We ran LDA on tetragonal ordered PbSe0.5Te0.5 (P4mm) (+1% axial strain along [001] at fixed cross-section) (remark: without LO-TO splitting) and found that its highest Γ-point phonon frequency is 113 cm^-1.
When rhombohedral Zn2InSc3O8 (R-3m) is calculated with MACE-MPA-0 (machine-learned potential) (remark: without LO-TO splitting), the highest Γ-point phonon frequency is 592 cm^-1.
We ran MACE-MPA-0+D3(BJ) (machine-learned potential) on rhombohedral ordered GaTe0.5Se0.5 (R3m) (ε_biax = -2.25% in the (0001) plane) (remark: without LO-TO splitting) and found that its highest Γ-point phonon frequency is 274 cm^-1.
We ran optB86b-vdW on cubic ordered PbTe0.25Se0.75 (Pm-3m) (remark: without LO-TO splitting) and found that its highest Γ-point phonon frequency is 106 cm^-1.
We ran PBE+D3 on tetragonal CsPbBr2I (P4/mmm) (biaxially strained by +1.6% in the (100) plane, cell otherwise fixed) (remark: without LO-TO splitting) and found that its highest Γ-point phonon frequency is 76 cm^-1.
We ran PBE on h-BN-type MgO (ε_biax = -2.4% in the (11-20) plane) (remark: doubtful; without LO-TO splitting) and found that its highest Γ-point phonon frequency is 577 cm^-1. Experiment gives unstrained MgO (rocksalt, Fm-3m) a highest zone-centre phonon of 396 cm⁻¹ (single crystal, 300 K, infrared spectroscopic ellipsometry).
When tetragonal Ge5HfN8 (I-4) is calculated with PBEsol (remark: without LO-TO splitting), the highest Γ-point phonon frequency is 865 cm^-1.
When orthorhombic ordered Sc0.5In0.25Al0.25N (Cmmm) is calculated with PBE (remark: without LO-TO splitting), the highest Γ-point phonon frequency is 640 cm^-1.
When Li2SrTa2O7 (I4/mmm) (+2.4% biaxial strain in the (001) plane) is calculated with r²SCAN (remark: without LO-TO splitting), the highest Γ-point phonon frequency is 817 cm^-1.
We ran PBE on tetragonal ZrSiS (P4/nmm) (ε_biax = +1% in the (001) plane) (remark: without LO-TO splitting) and found that its highest Γ-point phonon frequency is 332 cm^-1. When unstrained ZrSiS (tetragonal PbFCl-type, P4/nmm) is measured, the highest zone-centre phonon is 347 cm⁻¹ (single crystal, 300 K, Raman spectroscopy).
When CsCl-type MgPd (Pm-3m) is calculated with r2SCAN+rVV10 (remark: without LO-TO splitting), the highest Γ-point phonon frequency is 249 cm^-1.
We ran SevenNet-0 (machine-learned potential) on TiZrO4 (Cmmm) (on the lattice of HfZrO4) (remark: without LO-TO splitting) and found that its highest Γ-point phonon frequency is 655 cm^-1. Experimentally, unstrained TiZrO4 (alloy, Pbcn) has a highest zone-centre phonon of 799 cm⁻¹ (Raman spectroscopy).